First-principles data

Task: estimate the PET-OMat-S (machine-learned potential) result for NiSi2 in P4/mmm, tetragonal (remark: without LO-TO splitting).
Answer: top zone-centre optical mode 478 cm^-1

Task: estimate the GGA-PBEsol result for InSc2N3 in P-3m1, trigonal (+1% uniaxial deformation along [0001]) (remark: without LO-TO splitting).
Answer: top zone-centre optical mode 611 cm^-1

Task: estimate the PET-MAD-S 1.6 (machine-learned potential) result for PtWTaTi in F-43m, cubic (remark: without LO-TO splitting).
Answer: top zone-centre optical mode 240 cm^-1

Task: estimate the DFT-LDA result for 2H-Si (+1% uniaxial deformation along [0001]) (remark: without LO-TO splitting).
Answer: top zone-centre optical mode 506 cm^-1
In the lab, unstrained Si (4-layer polytype, P63/mmc) shows a highest zone-centre phonon of 516 cm⁻¹ (powder, Raman at room temperature).

Q: What does r²SCAN give for Ni2Pt7 in P-31m, trigonal (+2.4% (11-20) biaxial strain, out-of-plane dimension fixed) (remark: without LO-TO splitting)?
A: The top zone-centre optical mode is 176 cm^-1.

Task: estimate the GGA-PBEsol result for ZnO in P6_3mc, hexagonal (remark: without LO-TO splitting).
Answer: top zone-centre optical mode 542 cm^-1

Task: estimate the PET-OMat-S (machine-learned potential) result for HfTe in I4_1md, tetragonal (remark: without LO-TO splitting).
Answer: top zone-centre optical mode 182 cm^-1

Q: What does GGA-PBEsol give for MgCd2HgS4 in I-42m (remark: without LO-TO splitting)?
A: The top zone-centre optical mode is 342 cm^-1.

Task: estimate the optPBE-vdW result for B2Cl3I3 in P-6 (at 1.5 GPa) (remark: without LO-TO splitting).
Answer: top zone-centre optical mode 883 cm^-1

Q: What does DFT-LDA give for In2ZnGeO6 in P-3m1, trigonal (remark: without LO-TO splitting)?
A: The top zone-centre optical mode is 670 cm^-1.

Task: estimate the SOGGA result for SnHfS2 in R-3m, rhombohedral (remark: without LO-TO splitting).
Answer: top zone-centre optical mode 354 cm^-1

Task: estimate the HSE result for NbMoVCrC2 in P4mm (remark: without LO-TO splitting).
Answer: top zone-centre optical mode 715 cm^-1

Q: What does GGA-PBEsol give for Ag2Mn in P4/nmm, tetragonal (using the TiAg2 cell parameters) (remark: without LO-TO splitting)?
A: The top zone-centre optical mode is 232 cm^-1.

Q: What does rVV10 give for ScIn2SbTe6 in Pm (remark: without LO-TO splitting)?
A: The top zone-centre optical mode is 199 cm^-1.

Task: estimate the GGA-PBEsol result for Na2InGaTe4 in I-42m (remark: without LO-TO splitting).
Answer: top zone-centre optical mode 221 cm^-1

Task: estimate the HSE result for ordered Cd0.75Zn0.25S0.5Te0.5 in P3m1, trigonal (P = 3 GPa) (remark: without LO-TO splitting).
Answer: top zone-centre optical mode 325 cm^-1